Pr2Be2GeO7 (P-421m): theory against experiment

Volume
- calculated, DFT-r2SCAN: 11.94 Å³/atom
- expt.: 11.87 Å³/atom (diffraction)